Calculated properties

1. HfSn<sub>2</sub>GeO<sub>8</sub> (Cmm2), +3% uniaxial deformation along [100]: LDA average electron effective mass 0.28 m₀
2. Mn<sub>2</sub>FeO<sub>3</sub> (P2/m): PBE cell volume per atom 10.5 Å^3/atom
3. Bi<sub>2</sub>Se<sub>2</sub>Te, sheet: PBEsol nearest-neighbor distance averaged over all atoms 2.926 Å, height difference Δz between the highest and lowest atoms 7.245 Å, cell length a 4.194 Å, Bi-site bond length averaged over the 6 nearest neighbours 3.033 Å
4. LiAg (P3m1): PBE cell length a 2.932 Å, lattice parameter c 9.446 Å, mass density 5.424 g/cm3, nearest-neighbor distance averaged over all atoms 2.772 Å, shortest Ag–neighbor distance in the first coordination shell 2.771 Å, maximum distance from Ag to its first-shell neighbors 2.993 Å; vs expt.: LiAg (CsCl type, Pm-3m): density 5.99 g/cm³
5. 4H-zinc sulfide (P6<sub>3</sub>mc), initial structure: P63mc, variant 2: PET-OMat-S (machine-learned potential) relative energy E<sub>rel</sub> vs. the P63mc (form 1) polymorph 0.63 meV per atom
6. Sr3CaHF7 (Amm2): PBEsol cell length a 4.026 Å, b-axis lattice constant 8.023 Å, lattice parameter c 11.38 Å, mass density 3.947 g/cm3, nearest-neighbor distance averaged over all atoms 2.419 Å
7. Sr<sub>2</sub>NbSnO<sub>6</sub> (P4/mmm): LDA cell length a 3.991 Å, lattice parameter c 8.043 Å, mass density 6.259 g/cm3, nearest-neighbor distance averaged over all atoms 2.161 Å
8. WGeSi (I4mm): r2SCAN+rVV10 electronic density of states near the Fermi level (within about 0.2 eV) 0.117 states/eV per atom
9. rock-salt InP (Fm-3m): GFN1-xTB (tight binding) cell volume per atom 20.1 Å^3/atom; vs expt.: InP (F-43m): volume 25.41 Å³/atom (diffraction)
10. PbF2 (Fm-3m), -2.4% biaxial strain in the (001) plane: GW (G₀W₀@PBE) computed E<sub>g</sub> 6.10 eV; vs expt.: unstrained PbF2 (cubic, Fm-3m): band gap 5.0 eV
11. lanthanum lutetium oxide (LaLuO<sub>3</sub>) (P2<sub>1</sub>/m): MACE-MPA-0 (machine-learned potential) cell volume per atom 14.6 Å^3/atom
12. Pt3S3Te2Se, sheet: LDA (remark: doubtful) ionisation energy 5.24 eV